Simulation summary

DFT (PBE) predicts that Nd4PbSrO8 (Amm2, orthorhombic) (remark: doubtful: the run may have ended in a false, metastable or unconverged electronic or spin state) has a largest atomic spin magnetic moment of 2.873 μB.
HSE03 predicts that PbFe2BaO6 (P4/mmm, tetragonal) (-2.4% (001) biaxial strain) has a largest atomic spin magnetic moment of 3.638 μB.
PBE+U gives ScNi6O8 (P-1) a largest atomic spin magnetic moment of 1.730 μB.
PBE+U gives SnEuBaS4 (P2_1/c, monoclinic) a largest atomic spin magnetic moment of 6.740 μB.
DFT-LDA gives γ-nickel orthosilicate a largest atomic spin magnetic moment of 1.531 μB. Experiment gives Ni2SiO4 (Pnma) an ordered moment of 2.08 μB (for Ni, 2 K, neutron powder diffraction).
r2SCAN meta-GGA predicts that MnCdSe2 (Cm, monoclinic) (+2.25% [001] uniaxial strain, lateral dimensions fixed) has a largest atomic spin magnetic moment of 4.258 μB.
PBE+U predicts that AgFe3Ba2O6 (Fmmm, orthorhombic) has a largest atomic spin magnetic moment of 3.700 μB.
DFT (PBE) predicts that Mo2NiP (C2/m) has a largest atomic spin magnetic moment of 0.000 μB.
PBE+U gives NbNiSr2O6 (Fm-3m, cubic) a largest atomic spin magnetic moment of 1.510 μB.
PBE+U predicts that NiMgNaF6 (P-31c, trigonal) has a largest atomic spin magnetic moment of 2.330 μB.
r2SCAN meta-GGA gives CoTl3F6 (I4/mmm, tetragonal) a largest atomic spin magnetic moment of 3.210 μB.
DFT (PBEsol) predicts that magnetite (iron(II,III) oxide) (-0.8% (001) biaxial strain) has a largest atomic spin magnetic moment of 3.342 μB, an elastic strain energy of 0.912 meV per atom and an average of the two in-plane principal stresses (tension taken as positive) of -1.920 GPa. Experimentally, unstrained Fe3O4 (Fd-3m) has an ordered moment of 3.82 μB (single crystal, for Fe, 298 K, A (tetrahedral) site, 1.2% Ti, room temperature uncertain).
DFT (PBEsol) gives CuCrS2 (R3m) (+2% biaxial strain in the (0001) plane) a largest atomic spin magnetic moment of 2.636 μB and an elastic strain energy of 5.601 meV per atom. Measurements on unstrained CuCrS2 (R3m) find an ordered moment of 2.37 μB (for Cr, by neutron diffraction).
HSE06 hybrid DFT predicts that a sheet of MnBi2Te4 has a largest atomic spin magnetic moment of 4.478 μB.
PBE+U predicts that Mn2CoO5 (Amm2, orthorhombic) has a largest atomic spin magnetic moment of 3.520 μB.
DFT (PBE) gives GdLiO2 (I4_1/amd, tetragonal) a largest atomic spin magnetic moment of 6.889 μB.